First-principles data

Compound & Space group & Functional & Result & expt. \\
\hline
InTlFr2Cl6 & Fm-3m & r2SCAN+SOC & effective mass of electrons 0.40 m_0 & - \\
rock-salt GaN & Fm-3m & LDA & atomic volume 9.3 Å3/atom & GaN (P63mc): volume = 11.52 Å³/atom (diffraction) \\